Computed values

Within DFT (PBE), VCo2PtSi2 (P21/m) is found to have a density of electronic states g(E) within roughly 0.4 eV on either side of the Fermi level of 0.870 states/eV per atom.
A 2D sheet of ordered W₀.₅Mo₀.₅S₂ was studied in DFT (PBEsol), where its VBM depth below vacuum equals 5.67 eV.
stephanite (Ag₅SbS₄) was studied in DFT (PBEsol), where its ΔE_f equals -0.10 eV per atom.
ordered Hf₀.₅Zr₀.₅O₂ (No. 65) (-1.5% equibiaxial strain in (001)) was studied in DFT (PBEsol), where its ε_s equals 29.7. In the lab, Hf0.5Zr0.5O2 (ferroelectric orthorhombic, Pca21) shows a static permittivity of 40 (film, 10 nm, C-V measurement).